We ran r2SCAN on Sr2Zn5Ge (space group Cmcm) and found that its magnetic moment is 0.05 μ_B/atom.
We ran r2SCAN on YCo2 (space group P6/mmm) and found that its V/N is 17.6 Å^3/atom. In the lab, YCo2 (Fd-3m) shows a volume of 15.65 Å³/atom (diffraction).
We ran r2SCAN+rVV10 on CsInGeCl6 (space group P312) and found that its dNN(In–Cl) is 2.53 Å, its dNN(Ge–Cl) is 2.67 Å and its dNN(Cs–Cl) is 3.43 Å.
When FeRhF (space group P2/m) is calculated with r2SCAN, the plasma frequency ωp is 3.43 eV, the root-mean-square Fermi velocity is 3.22 ×10⁵ m/s, the bulk resistivity × electron mean free path is 17.3 ×10⁻¹⁶ Ω m², the minimum plasma energy ħω_p is 0.62 eV, the highest plasma frequency ωp in any direction is 4.30 eV and the ρλ product along the best axis is 10.4 ×10⁻¹⁶ Ω m².
We ran r2SCAN on Sc3Rh4As4 (space group Immm) and found that its CIELAB lightness L* is 76, its CIELAB a* (+ red, − green) is 1, its color parameter b* is -1 and its CIE 1976 a,b chroma is 1.
When Sr4Bi2O (space group I4mm) is calculated with r2SCAN+rVV10, the average Bader volume per Sr atom is 20.8 Å³, the average Bader volume per Bi atom is 58.9 Å³ and the average Bader volume per O atom is 17.7 Å³.
When PdTeS (space group C2/m) is calculated with r2SCAN, the electric field gradient Vzz at Te is -7.04 ×10²¹ V/m², the asymmetry parameter η of the Te EFG tensor is 0.90, the electric field gradient Vzz at S is 18.5 ×10²¹ V/m², the asymmetry parameter η of the S EFG tensor is 0.23, the S quadrupolar coupling magnitude is 31.0 MHz and the position of the highest-frequency peak in the sulfur NQR spectrum is 15.7 MHz.
When HfZn2Ga5 (space group C2/m) is calculated with r2SCAN, the optical reflectivity R at 450 nm is 68 %, the optical reflectivity R at 550 nm is 66 %, the optical reflectivity R at 633 nm is 66 % and the optical reflectivity R at 650 nm is 67 %.
We ran r2SCAN+rVV10 on C10H14MnN8O2 (space group P-1) and found that its theoretical band gap is 3.33 eV.
We ran r2SCAN on Ca2LaTaO6 (space group Pc) and found that its elastic constant C46 is -5.3 GPa.
We ran r2SCAN+rVV10 on C12H8Cl6O2 (space group P-1) and found that its effective mass of electrons is 12.00 m_e.
When YAm6O12 (space group R-3) is calculated with r2SCAN, the mean Bader charge on yttrium atoms is 2.22 e, the mean Bader charge on americium atoms is 2.21 e and the mean Bader charge on oxygen atoms is -1.29 e.
When ThIrSi3 (space group I4mm) is calculated with r2SCAN, the Si 3p orbital occupancy per atom is 2.6 and the EF-referenced center of mass of the occupied Si 3p partial DOS is -4.40 eV.
When YFe3 (space group R-3m) is calculated with r2SCAN, the 4d-projected local density of states at the Fermi level per eV per yttrium atom is 0.32 and the 3d-projected local density of states at the Fermi level per eV per iron atom is 0.49.
We ran r2SCAN on Fr3Os2O8 (space group R-3m) and found that its theoretical Eg (with SOC) is 0.00 eV.
We ran HSE06 on RbCaSbCl6 (space group P312) and found that its theoretical smallest direct gap is 4.36 eV, its theoretical Eg (with SOC) is 4.05 eV and its theoretical smallest same-k valence-to-conduction gap with SOC is 4.05 eV.
We ran r2SCAN on La6CrGe2S14 (space group P1) and found that its largest spin magnetic moment in an atom-centered sphere is 3.37 μ_B.
We ran r2SCAN on Rh5Ga6 (space group Immm) and found that its CIELAB lightness L* is 76, its CIELAB a* (+ red, − green) is 6, its color parameter b* is 5 and its CIE 1976 a,b chroma is 8.
We ran r2SCAN on Zr4SnN3 (space group P63/mmc) and found that its 4d-projected local density of states at the Fermi level per eV per zirconium atom is 0.54, its 5s-projected local density of states at the Fermi level per eV per tin atom is 0.046, its 5p-projected local density of states at the Fermi level per eV per tin atom is 0.26 and its 2p-projected local density of states at the Fermi level per eV per nitrogen atom is 0.10.
We ran r2SCAN shifted to the HSE06 gap on Sr2Zn2AsP2 (space group C2/m) and found that its nb(589 nm) is 3.43, its refractive index at 589 nm in a direction 5° from the a axis is 3.42 and its refractive index at 589 nm nearly normal to the ab plane is 3.83.
When C7H4N2O2 (space group P212121) is calculated with r2SCAN+rVV10, the energy separation ΔE to the next valence band is 0.00 eV.
We ran r2SCAN+SOC on C24H24N2O2 (space group P-1) and found that its VB spin splitting is 0.00 meV, its spin-splitting parameter α of the valence band is 0.00 eV Å, its CB spin splitting is 0.00 meV and its CB spin-splitting coefficient α is 0.00 eV Å.
When Ta6W5Ru (space group Immm) is calculated with r2SCAN (remark: metallic, and in good metals electrons carry most of the heat), the bulk modulus divided by modulus of rigidity is 2.58, the speed of sound (longitudinal) is 4.77 km/s, the transverse elastic wave velocity vt is 2.41 km/s, the average speed of sound is 2.70 km/s, the θD is 315 K and the minimum lattice contribution to the thermal conductivity is 0.82 W/(m K).
When Na2LiAs2 (space group C2/m) is calculated with r2SCAN, the ε2 at 0.5 eV excluding the intraband (Drude) term is 9.2, the ε2 at 0.75 eV excluding the intraband (Drude) term is 5.4, the ε2 at 1 eV excluding the intraband (Drude) term is 2.5, the ε2 at 1.25 eV excluding the intraband (Drude) term is 1.4, the ε2 at 1.5 eV excluding the intraband (Drude) term is 1.0 and the ε2 at 2 eV excluding the intraband (Drude) term is 1.7.